DFT results

We ran r2SCAN meta-GGA on Sc3Pt3Al8 (C2/m) and found that its colour parameter L* is 77, its colour parameter a* is 2, its color parameter b* is 2 and its C* is 3. When Ta2ZnGa2Al3 (P-4m2) is calculated with r2SCAN meta-GGA, the ε2 at 0.5 eV excluding the intraband (Drude) term is 17, the ε2 at 0.75 eV excluding the intraband (Drude) term is 16, the ε2 at 1 eV excluding the intraband (Drude) term is 13, the ε2 at 1.25 eV excluding the intraband (Drude) term is 14, the ε2 at 1.5 eV excluding the intraband (Drude) term is 17 and the ε2 at 2 eV excluding the intraband (Drude) term is 18. We ran r2SCAN meta-GGA on cubic MgTaCo2 intermetallic (Fm-3m) and found that its V/N is 14 Å³/atom. We ran r²SCAN+U on CrV5O12 (C2) and found that its K/μ is 1.79, its longitudinal speed of sound is 6.17 km/s, its shear-wave speed cs is 3.49 km/s, its Debye sound velocity vD is 3.88 km/s, its Debye temp. is 492 K and its minimal lattice thermal conductivity (k_min) is 1.3 W/m-K. We ran r2SCAN meta-GGA on orthorhombic ScCoAl4 intermetallic (Cmcm) and found that its absorptive part ε2 of the interband dielectric function averaged from 800 to 2500 nm is 38. When rhombohedral UOICl (R3m) is calculated with r²SCAN+rVV10, the O-site Vzz is -2.77 ×10²¹ V/m², the EFG asymmetry parameter η at the O site is 0.47, the size of the O NMR quadrupolar coupling CQ is 1.71 MHz, the max. NQR freq. (O) is 0.494 MHz, the I-site Vzz is 14.6 ×10²¹ V/m² and the EFG asymmetry parameter η at the I site is 0.26. When tetragonal La2Au3ZnSi4 (lanthanum gold zinc silicide) (P-4m2) is calculated with r2SCAN meta-GGA, the enthalpy of formation is -0.6 eV atom⁻¹. When monoclinic C12H12FeO6 (P21/c) is calculated with r²SCAN+rVV10, the net magnetic moment μ is 0.1 μ_B/atom. We ran r2SCAN meta-GGA on cubic Fr2NaCdF6 (francium sodium cadmium fluoride) (Fm-3m) and found that its minimum Cd–F interatomic distance is 2.16 Å, its minimum Na–F interatomic distance is 2.36 Å and its minimum Fr–F interatomic distance is 3.20 Å. When Li3Pu3VS8 (R-3m) is calculated with r2SCAN meta-GGA, the net magnetization is 0.58 T and the spin polarisation at the Fermi level is 100 %. When MgRuB2 (Pnma) is calculated with r2SCAN meta-GGA, the DOS at the Fermi level is 0.23 per eV per atom. We ran HSE06 hybrid DFT on diamond (carbon) and found that its theoretical direct band gap is 7.00 eV and its theoretical energy gap including spin-orbit interaction is 5.30 eV. As measured, it has a smallest direct gap of 7.3 eV (diamond, 298 K) and a band gap of 5.47 eV (diamond).